DFT results

Q: What does SevenNet-0 (machine-learned potential) give for HfSiC2 in #186 ((10-10)-plane biaxial strain: +1%)?
A: The elastic strain energy is 2.297 meV per atom and the direction-averaged in-plane stress σip (positive for tension) is 2.865 GPa.

Task: estimate the MACE-MPA-0 (machine-learned potential) result for B2 LiAg.
Answer: cell volume per atom 16.1 A^3/atom
Measurements on it find a volume of 15.90 Å³/atom (diffraction).

Task: estimate the HSE03 result for PbSb2O6-type nickel antimonate.
Answer: largest atomic spin magnetic moment 1.770 Bohr magnetons
In experiments on NiSb2O6 (P42/mnm), the ordered moment is 1.6 μB (for Ni, 1.5 K, neutron powder diffraction).

Q: What does DFT-PBEsol give for PrRu3B2 in P6/mmm (-2% biaxial strain in the (0001) plane)?
A: The magnetic moment is 0.02 Bohr magnetons per atom.

Task: estimate the revPBE result for Sn2Si4CGe5 in P3m1.
Answer: density of electronic states g(E) within roughly 0.4 eV on either side of the Fermi level 0.135 states/eV per atom

Task: estimate the SevenNet-0 (machine-learned potential) result for Pt2Ni6GeSi7 in #6 (remark: without LO-TO splitting).
Answer: maximum zone-center phonon frequency (no LO-TO splitting) 380 1/cm

Task: estimate the HSE06@PBE result for MgSnZn2O4 in #12.
Answer: calculated bandgap 1.71 eV

Task: estimate the DFT-PBE result for CaCu2ZrS4 in #7.
Answer: calculated direct gap Eg,dir 1.054 eV

Q: What does PET-OMat-S (machine-learned potential) give for LiBiCl6 in #148 (+2% uniaxial deformation along [0001])?
A: The softest optical mode frequency at q = 0 (negative if unstable) is -25.76 1/cm.

Q: What does DFT-r2SCAN give for LiAuSb in #129 ((100)-plane biaxial strain: -2%)?
A: The density of electronic states g(E) within roughly 0.2 eV on either side of the Fermi level is 0.464 states/eV per atom, the elastic strain energy is 4.649 meV per atom and the direction-averaged in-plane stress σip (positive for tension) is -1.598 GPa.

Q: What does DFT-HSE06 give for Pb2TiSnO6 in #123?
A: The calculated bandgap is 3.08 eV.

Task: estimate the DFT-PBE result for Hf2Zr2WC5 in #166.
Answer: density of electronic states g(E) within roughly 0.2 eV on either side of the Fermi level 0.226 states/eV per atom